Calculated properties

When PbTi2SnO6 (space group P4/mmm, tetragonal) (pressure: 1.5 GPa) is calculated with PET-OMat-S (machine-learned potential), the cell volume per atom is 12.3 Å³ per atom.
We ran GGA-PBE on CsBiF6 (space group R-3, rhombohedral) ([1-100]–[0001] shear strain: +3.6%) and found that its strain energy per atom is 0.274 meV/atom and its σ_shear is 0.113 GPa.
We ran LAK on ceria (CeO2) (space group Fm-3m, cubic) and found that its cell volume per atom is 13.8 Å³ per atom. As measured, CeO2 (Fm-3m) has a volume of 13.19 Å³/atom (295 K, diffraction).
When ZnSnSe2 (space group P4mm, tetragonal) is calculated with LDA, the ΔE_f is -0.20 eV/atom.
We ran MACE-MPA-0+D3(BJ) (machine-learned potential) on ScInN2 (space group Imma, orthorhombic) and found that its ΔE_f is -0.97 eV/atom.
When Cu3PS4 (space group Pm, monoclinic) is calculated with r²SCAN, the shortest Cu–neighbor distance in the first coordination shell is 2.222 Å and the maximum first-shell bond length around copper is 2.346 Å.
When C1b MnAuSb is calculated with revPBE (remark: not the ground state), the cell volume per atom is 23.0 Å³ per atom. In the lab, it shows a volume of 21.58 Å³/atom (diffraction).
We ran WC on NaLaTi2O6 (space group P4/mmm) (+5.4% shear strain between [100] and [001]) and found that its calculated E_g is 1.88 eV.